Calculated properties

* orthorhombic Zn2CdO3 (space group Cmc2_1): DFT (r2SCAN) lowest optical-branch frequency at the BZ center (negative for an imaginary mode) 73.77 cm⁻¹
* trigonal Ba3Y2MoO9 (space group P-3m1): PET-OMat-S (machine-learned potential) lowest optical-branch frequency at the BZ center (negative for an imaginary mode) -78.77 cm⁻¹
* NaLiRaSnS4 (space group I-4): PET-MAD-S 1.6 (machine-learned potential) lowest optical-branch frequency at the BZ center (negative for an imaginary mode) 65.38 cm⁻¹
* rhombohedral LaScAl2O6 (space group R32): DFT-PBEsol lowest optical-branch frequency at the BZ center (negative for an imaginary mode) -203.3 cm⁻¹, average ε_∞ 4.728, static refractive index n(0) averaged over directions 2.175, birefringence (n_e − n_o) -0.044
* tetragonal Cr3Mn4 (space group I4/mmm): PET-OMat-S (machine-learned potential) lowest optical-branch frequency at the BZ center (negative for an imaginary mode) 81.72 cm⁻¹
* CuRu4Ni3 (space group P2/m): MACE-MPA-0 (machine-learned potential) lowest optical-branch frequency at the BZ center (negative for an imaginary mode) 80.67 cm⁻¹
* tetragonal Ti4Ni5Ga (space group P4/mmm): PET-OMat-S (machine-learned potential) lowest optical-branch frequency at the BZ center (negative for an imaginary mode) 58.85 cm⁻¹
* rhombohedral CuTeAsSe (space group R3m): PET-MAD-S 1.6 (machine-learned potential) lowest optical-branch frequency at the BZ center (negative for an imaginary mode) 48.95 cm⁻¹
* trigonal Pb3MnBi2O9 (space group P-3m1): CHGNet 0.3.0 (machine-learned potential) lowest optical-branch frequency at the BZ center (negative for an imaginary mode) -228.2 cm⁻¹
* tetragonal YTiNbIr2 (space group I-4m2): hybrid DFT (HSE06) lowest optical-branch frequency at the BZ center (negative for an imaginary mode) 106.0 cm⁻¹
* cubic Zr3Ni (space group Pm-3n): EAM (force field) lowest optical-branch frequency at the BZ center (negative for an imaginary mode) 29.95 cm⁻¹
* monoclinic TiPdAu6 (space group C2/m): SevenNet-0 (machine-learned potential) lowest optical-branch frequency at the BZ center (negative for an imaginary mode) 39.37 cm⁻¹
* Co2Pd5Ni5 (space group C2/m): SevenNet-0 (machine-learned potential) lowest optical-branch frequency at the BZ center (negative for an imaginary mode) 83.77 cm⁻¹
* Li2RhGa (space group F-43m), +2.4% biaxial strain in the (001) plane: rev-vdW-DF2 lowest optical-branch frequency at the BZ center (negative for an imaginary mode) 171.5 cm⁻¹
* rhombohedral CdGeN2 (space group R-3m): DFT-PBEsol lowest optical-branch frequency at the BZ center (negative for an imaginary mode) 75.49 cm⁻¹
* Na3LuCl6 (space group R-3): PET-OMAD-S+D3(BJ) (machine-learned potential) lowest optical-branch frequency at the BZ center (negative for an imaginary mode) 53.12 cm⁻¹
* hexagonal SiGe (space group P-6m2): hybrid DFT (HSE06) lowest optical-branch frequency at the BZ center (negative for an imaginary mode) 68.60 cm⁻¹
* rhombohedral BeHg3S2Se2 (space group R3m): PET-MAD-S 1.6+D3(BJ) (machine-learned potential) lowest optical-branch frequency at the BZ center (negative for an imaginary mode) 16.49 cm⁻¹
* 2H-SiC (space group P63mc), started as wurtzite: DFT-PBEsol lowest optical-branch frequency at the BZ center (negative for an imaginary mode) 253.3 cm⁻¹, average ε_∞ 7.144, static refractive index n(0) averaged over directions 2.673, birefringence (n_e − n_o) 0.070 [measured: electronic permittivity 6.51 (in the basal plane, long-wavelength limit of Cauchy fit to measured indices), refractive index 2.6686 (2H, at 500 nm); SiC (phase not stated): size of the birefringence 0.043 (single crystal, at 589 nm)]
* tetragonal Al3N2As (space group I-4m2), +1.5% biaxial (001) strain at constant perpendicular cell length: DFT (r2SCAN) lowest optical-branch frequency at the BZ center (negative for an imaginary mode) 150.8 cm⁻¹
* rhombohedral CsIF6 (space group R-3): PET-MAD-S 1.6 (machine-learned potential) lowest optical-branch frequency at the BZ center (negative for an imaginary mode) -26.35 cm⁻¹
* tetragonal Mg3Co4Ga (space group P4/mmm): DFT-PBEsol lowest optical-branch frequency at the BZ center (negative for an imaginary mode) 102.2 cm⁻¹
* CdSnSeTe, atomically thin sheet, biaxial in-plane strain ε = -1%: PET-OMat-S (machine-learned potential) lowest optical-branch frequency at the BZ center (negative for an imaginary mode) 23.82 cm⁻¹
* AuScBrI3 (space group P1): PET-OMat-S+D3(BJ) (machine-learned potential) lowest optical-branch frequency at the BZ center (negative for an imaginary mode) 17.95 cm⁻¹
* tetragonal BaAl4 (space group I4/mmm), (001)-plane biaxial strain: +0.75%: DFT (r2SCAN) lowest optical-branch frequency at the BZ center (negative for an imaginary mode) 68.46 cm⁻¹
* InSbSe2 (space group P4/mmm): MACE-MPA-0 (machine-learned potential) lowest optical-branch frequency at the BZ center (negative for an imaginary mode) -80.62 cm⁻¹
* tetragonal Ti2TaOs (space group P4/mmm): MACE-MPA-0 (machine-learned potential) lowest optical-branch frequency at the BZ center (negative for an imaginary mode) 111.9 cm⁻¹
* K2WF6 (space group P-62m): PET-OMat-S (machine-learned potential) lowest optical-branch frequency at the BZ center (negative for an imaginary mode) -327.7 cm⁻¹
* tetragonal Y2Ni4InSi3 (space group P-4m2): SevenNet-l3i5 (machine-learned potential) lowest optical-branch frequency at the BZ center (negative for an imaginary mode) 77.55 cm⁻¹
* Sn7Si2C3 (space group P3m1): PET-OMAD-S (machine-learned potential) lowest optical-branch frequency at the BZ center (negative for an imaginary mode) -30.43 cm⁻¹
* monoclinic Ta2NbS4 (space group Pm): PET-MAD-S 1.6 (machine-learned potential) lowest optical-branch frequency at the BZ center (negative for an imaginary mode) 76.47 cm⁻¹
* orthorhombic HfTi5Ga2O2 (space group Amm2): DFT-PBEsol lowest optical-branch frequency at the BZ center (negative for an imaginary mode) 117.3 cm⁻¹